First-principles data

We ran PET-OMat-S (machine-learned potential) on Li3NbO4 (lithium orthoniobate) (space group I-42m, No. 121) and found that its elastic stiffness constant C44 is 45.34 GPa, its polycrystalline Poisson's ratio ν (Hill average) is 0.261, its polycrystalline longitudinal elastic wave velocity vl is 5.782 km s⁻¹, its aggregate shear-wave velocity VS is 3.289 km s⁻¹ and its Debye temperature ΘD from the average sound velocity is 477.7 K.
We ran r2SCAN+SOC on HfPtS2Se2 (space group P-3m1, No. 164) (remark: doubtful: it includes the strain energy of another functional's geometry) and found that its formation enthalpy is -1.13 eV atom⁻¹.
When MgZn4S4Se (space group R3m, No. 160) is calculated with r2SCAN, the directionally averaged hole effective mass (harmonic mean) is 0.633 m0.
We ran HSE06 on HfW2C2 (space group Immm, No. 71) (remark: without LO-TO splitting) and found that its highest Γ-point phonon frequency is 712 1/cm.
When KTaO3 (KTO) (space group R-3, No. 148) is calculated with PBEsol, the ε∞ (isotropic average) is 3.586, the direction-averaged n(0) is 1.894 and the optical anisotropy Δn (ne − no) is -0.275. Experiment gives KTaO3 (Pm-3m) an electronic permittivity of 4.592 and a refractive index of 2.2256 (single crystal, at 633 nm, refractive index at 1539 nm).
We ran HSE06 on La2FeZnO6 (space group R-3, No. 148) (remark: doubtful) and found that its calculated energy gap is 2.71 eV.
When Ag2GeS2Te (space group Imm2) (on the lattice of Ag2SnS2Te) is calculated with TASK, the calculated lowest direct bandgap is 0.602 eV.
When Sc3Al4Ge2 (space group P-62m) is calculated with r2SCAN, the phonon-limited in-plane resistivity ρab at room temperature is 84.15 micro-ohm cm, the e-ph resistivity at room temperature (I ∥ c) is 63.64 micro-ohm cm, the electron-phonon mass enhancement parameter λ is 0.513 and the electronic mean free path at room temperature is 3.369 nm.